First-principles data

## ordered Hf$_{0.75}$Zr$_{0.25}$N [Pmmm, #47]
r²SCAN results
formation energy per atom: -1.99 eV atom⁻¹

## CaMg$_{7}$Si$_{4}$ [P$\bar{4}$3m, #215]
MACE-MPA-0+D3(BJ) (machine-learned potential) results
VRH shear modulus G: 33.21 GPa
VRH Young's modulus: 83.27 GPa
maximum phonon frequency at Γ (simulation cell): 320.5 cm⁻¹
enthalpy of mixing ΔH$_{mix}$ from the Fm$\bar{3}$m end members Mg$_{2}$Si and Ca$_{2}$Si: 7.759 meV atom⁻¹
ν (Hill average): 0.254
polycrystalline longitudinal sound velocity: 6.927 km/s

## HfSnS$_{4}$, (110)-cut slab, about 8 Å thick ({100} on the underlying cubic axes), with Se for the outermost S
GGA-PBEsol results
⟨d$_{NN}$⟩: 2.453 Å
vertical distance between the top and bottom atoms: 6.148 Å
d$_{NN}$ between a substituted site and the rest of the film: 2.513 Å

## diamond-cubic Ge (110) [Fd$\bar{3}$m, #227], 18.3 Å film, hydrogen-capped
HSE results
EA: 3.74 eV

## ordered SnS$_{0.5}$Te$_{0.5}$ [Cm, #8]
GGA-PBEsol results
a-axis lattice constant: 7.382 Å
lattice constant b: 4.262 Å
unit-cell parameter c: 7.317 Å
theoretical density: 6.082 g cm⁻³
⟨d$_{NN}$⟩: 2.943 Å
lattice parameter β (conventional cell): 109.6 deg

## chalcopyrite LiGaSe$_{2}$ (110), 6.2 Å film
GGA-PBEsol results
valence band maximum below the vacuum level: 5.93 eV

## Zr$_{2}$AlC MAX phase [P6$_{3}$/mmc, #194]
PET-OMat-S (machine-learned potential) results
formation energy per atom: -0.70 eV atom⁻¹

## CdNi2O4 [Fd-3m]
GGA-PBEsol results
theoretical density: 6.476 g cm⁻³
⟨d$_{NN}$⟩: 1.977 Å
a-axis lattice constant: 8.447 Å
mean Cd–neighbor distance (4 nearest neighbors): 2.137 Å

## Ti$_{4}$NbAl$_{2}$C$_{3}$ [R3m, #160], B dopant on a C site (B$_{\mathrm{C}}$) (site 1 of 3), 1 in 12
GGA-PBEsol results
ΔE$_{sub}$: 0.84 eV

## Pt5NiSi3 [Amm2], (010) surface, 5.6 Å film
r²SCAN results
WF: 5.23 eV

## ordered Ba$_{0.25}$Ca$_{0.25}$Sr$_{0.5}$ZrO$_{3}$ [Imm2, #44]
MACE-MPA-0 (machine-learned potential) results
remark: doubtful: the cell and its end members may not have kept one structure
enthalpy of mixing ΔH$_{mix}$ from the Amm2 end members BaSrZr$_{2}$O$_{6}$ and CaSrZr$_{2}$O$_{6}$: 3.694 meV atom⁻¹

## SnSi4C5 [I-4], N substituting for C (next to 4 Si), 1 in 20
GGA-PBEsol results
a-axis lattice constant: 7.068 Å
unit-cell parameter c: 4.489 Å
mean dopant-site bond length (CN = 4): 1.939 Å
relative variation of the volume per atom: -0.513 %

## CsLiS (11$\bar{2}$0) [P6$_{3}$/mmc, #194], 6.4 Å film
r²SCAN results
calculated minimum direct band gap: 2.384 eV

## Hf$_{3}$CN$_{2}$ (100) [C2/m, #12], 4.9 Å film
r²SCAN results
electronic density of states near the Fermi level (within about 0.2 eV): 0.586 states/eV per atom

## In$_{2}$NAs [P$\bar{4}$m2, #115], Ge dopant on an As site (Ge$_{\mathrm{As}}$), 1 in 8
GGA-PBEsol results
electronic density of states near the Fermi level (within about 0.4 eV): 0.248 states/eV per atom

## 3R-WS$_{2}$
rev-vdW-DF2 results
mean atomic volume: 17.9 Å³/atom
experiment: volume = 17.74 Å³/atom (diffraction)

## HfTi$_{2}$Fe [P4/mmm, #123]
PET-OMat-S (machine-learned potential) results
incompressibility: 122 GPa

## ordered PbS$_{0.6}$Se$_{0.2}$Te$_{0.2}$ (11$\bar{2}$0) [R3m, #160], 6.4 Å film
HSEsol results
calculated minimum direct band gap: 1.170 eV

## CoAuCuIn [F$\bar{4}$3m, #216], Al dopant on an Au site (Al$_{\mathrm{Au}}$), 12.5% Al
GGA-PBE results
remark: doubtful
spin polarisation of the electronic states near the Fermi level: -39.57 %
total magnetization of the cell: 5.02 μ_B
maximum site-projected spin moment: 0.898 μ_B

## SrCaSn2O6 [I-42m]
rigid-ion Morse (force field) results
maximum phonon frequency at Γ (simulation cell): 862.4 cm⁻¹

## TiTaSi$_{4}$ [Amm2, #38], neutral antisite Ti on the Si sublattice (Ti$_{\mathrm{Si}}$) (site 3 of 4), 30-atom cell, from the pure elements
GGA-PBEsol results
defect formation enthalpy ΔH$_{f}$: 0.44 eV

## InGaAlAs$_{3}$ (010) [Imm2, #44], 8.2 Å film
GGA-PBEsol results
⟨d$_{NN}$⟩: 2.481 Å
separation of the film's two opposite outermost atomic planes: 6.785 Å
minimum atomic pair distance r$_{min}$: 2.429 Å

## NbMo$_{2}$CN$_{2}$ (11$\bar{2}$0) [P3m1, #156], 8.8 Å film
PET-OMAD-S (machine-learned potential) results
surface energy per unit area: 2.72 J/m²

## sinoite (Si$_{2}$N$_{2}$O), (010) facet, 11.0 Å film
SevenNet-l3i5 (machine-learned potential) results
surface energy per unit area: 2.08 J/m²

## ordered Si$_{0.5}$Ge$_{0.5}$ [Ama2, #40]
PET-OMAD-S (machine-learned potential) results
mean atomic volume: 21.2 Å³/atom

## TaMoCN (11$\bar{2}$0) [P3m1, #156], 7.3 Å film
GGA-PBE results
⟨d$_{NN}$⟩: 2.092 Å
separation of the film's two opposite outermost atomic planes: 5.760 Å
minimum atomic pair distance r$_{min}$: 2.031 Å

## CdSnCl4 [C2/m], sheet, 2 layers
GLLB-SC results
calculated minimum direct band gap: 4.922 eV

## Cs$_{2}$AgSbCl$_{6}$ double perovskite
r²SCAN results
total (electronic + ionic) dielectric constant: 11.6

## MgInAlO$_{4}$ [Imma, #74], Hg dopant on an In site (Hg$_{\mathrm{In}}$), 1 in 4
r²SCAN results
total magnetization of the cell: 0.999 μ_B
maximum site-projected spin moment: 0.169 μ_B

## ZrSnTe$_{4}$ [P$\bar{3}$m1, #164]
rVV10 results
electronic density of states near the Fermi level (within about 0.4 eV): 0.461 states/eV per atom

## 2H-WTe$_{2}$, two-dimensional structure, 4 layers
vdW-DF2 results
valence band maximum below the vacuum level: 4.90 eV

## CdO [F-43m], (110) surface, 9.1 Å film
r²SCAN+D4 results
EA: 5.09 eV